Calculated properties

formula, space group, system, method, remark, result, experiment
As2SeS2, R-3m, -, r2SCAN+D4, -, net magnetic moment μ 0.0 μB/atom, -
TiSnO4, Cmmm, -, r²SCAN, -, density 5.67 g cm⁻³; energy above the convex hull of competing phases 25 meV atom⁻¹; cohesive energy E_c 5.79 eV per atom, -
thulium manganese oxide TmMn2O5, Pbam, -, r2SCAN+U, -, bulk elastic modulus 181 GPa, -
Y3Cu3Sb4, I-43d, -, r2SCAN+rVV10, another defect is cheaper, minimum swap energy ΔE_swap over pairs of unlike atoms 5.16 eV, -
Ba-Ni-Sn compound Ba2NiSn6, Amm2, "(011) face, nonmagnetic calculation", r²SCAN, -, surface energy γ 0.5 J/m², -
MgSb2Se4, C2/m, -, "the study of doping limits (r2SCAN+rVV10, against HSE06's band edges)", -, p-type doping limit relative to the valence band maximum 0.25 eV; n-type dopability limit below the conduction-band minimum (CBM) 0.59 eV; lesser of the p-type doping limit above E_V and the n-type doping limit below E_C 0.25 eV, -
WNiSrBaO6, F-43m, -, r2SCAN+U, -, bulk elastic modulus 150 GPa, -
open-framework Si (Si24), Cmcm, -, r²SCAN, -, net magnetic moment μ 0.0 μB/atom, -
Hf-Rh-Cu compound Hf4RhCu, P4/mmm, -, r2SCAN+rVV10, -, density 13.22 g cm⁻³; energy above the convex hull of competing phases 6 meV atom⁻¹; cohesive energy E_c 6.51 eV per atom; density of states at the Fermi energy 0.55 per eV per atom, -
strontium lanthanum oxide SrLa2O4, Fd-3m, -, r²SCAN, -, bulk elastic modulus 95 GPa, -
niobium selenide Nb5Se8, C2/m, -, r2SCAN+rVV10, -, rigidity modulus 39 GPa; Young's modulus of elasticity 96 GPa, -
scandium bismuth sulfide Sc3Bi2S, P-3m1, -, r²SCAN, -, equilibrium crystal shape (ECS) elongation 1.03; flatness of the Wulff construction 1; percentage area of the main crystallographic form in the equilibrium habit 100 %; Wulff-shape surface energy Σγ_hkl A_hkl/ΣA_hkl 0.452 J/m²; nanoparticle formation energy (size 5 nm) -1.085 eV per atom; Wadell sphericity of the Wulff polyhedron 0.81, -
calcite-type scandium borate, -, -, HSE06, -, volume per atom 10 Å^3/atom, volume 9.93 Å³/atom (diffraction)
YGeO, P21/m, -, r²SCAN, -, calculated E_gap 0.0 eV, -
strontium copper nitride Sr2CuN2, I4/mmm, -, r²SCAN, the magnetic order is undecided, "highest magnetic moment on any atom 0.27 μ_B; μ_0M 0.00 T; Fermi-level spin polarization magnitude 0.00 %; lowest energy among non-FM spin configurations, referenced to FM -2 meV per magnetic atom", -
gold tungsten selenide AuW7Se16, Cm, (001) face, r2SCAN+rVV10, -, surface energy γ 0.2 J/m², -
Y-Pd-Ga compound Y3Pd4Ga7, C2/m, nonmagnetic calculation, r2SCAN+rVV10, -, formation energy from the elements -0.8 eV per atom, -
ilmenite-type zinc metastannate, R-3, -, HSE06, -, calculated E_gap 3.4 eV, "band gap 3.7 eV (powder, optical absorption)"
Hf-Nb-Rh compound Hf2Nb2Rh, I4/mmm, -, "r2SCAN, from the Fermi surface", -, average Drude plasma frequency 4.88 eV, -
nickel boride Ni5B3, Cmcm, "(130) face, nonmagnetic calculation", r²SCAN, -, surface energy γ 1.9 J/m², -
ScAsTe, Pnma, -, HSE06 with spin-orbit coupling, -, calculated E_gap 0.5 eV, -
gadolinium aluminum oxide Gd4Al4O11, Pm, -, r²SCAN, -, net magnetic moment μ 0.0 μB/atom, -
cesium calcium fluoride Cs3Ca2F7, I4/mmm, -, HSE06, -, calculated E_gap 8.5 eV, -
Zr3Zn3C, Fd-3m, (311) surface, r²SCAN, -, surface energy γ 2.0 J/m², -
yttrium silver telluride YAgTe2, P3m1, -, r2SCAN+rVV10, -, net magnetic moment μ 0.0 μB/atom, -
indium zirconium telluride InZr4Te8, R-3m, -, r²SCAN, -, density 5.56 g cm⁻³; energy above the convex hull of competing phases 12 meV atom⁻¹; cohesive energy E_c 4.31 eV per atom; density of states at the Fermi energy 0.39 per eV per atom, -
Li-Pd compound Li3Pd, Fm-3m, -, r²SCAN, -, net magnetic moment μ 0.0 μB/atom, -
zirconium gallium antimonide Zr2GaSb3, P-4m2, -, r²SCAN, -, density 7.57 g cm⁻³; energy above the convex hull of competing phases -23 meV atom⁻¹; cohesive energy E_c 4.30 eV per atom; density of states at the Fermi energy 0.32 per eV per atom, -
potassium copper chloride K2CuCl5, Pnma, (102) face, r2SCAN+rVV10, -, ionization potential (IP) 6.3 eV, -
iron gallium silicide Fe5Ga2Si, I4/mmm, (114) face, r²SCAN, -, electron work function 4.7 eV, -
calcium silver aluminum germanide Ca3AgAl3Ge2, P-62m, -, r2SCAN+rVV10, -, bulk elastic modulus 66 GPa, -
silver mercury fluoride AgHg2F3, C2/m, -, r2SCAN+D4, -, calculated E_gap 1.2 eV, -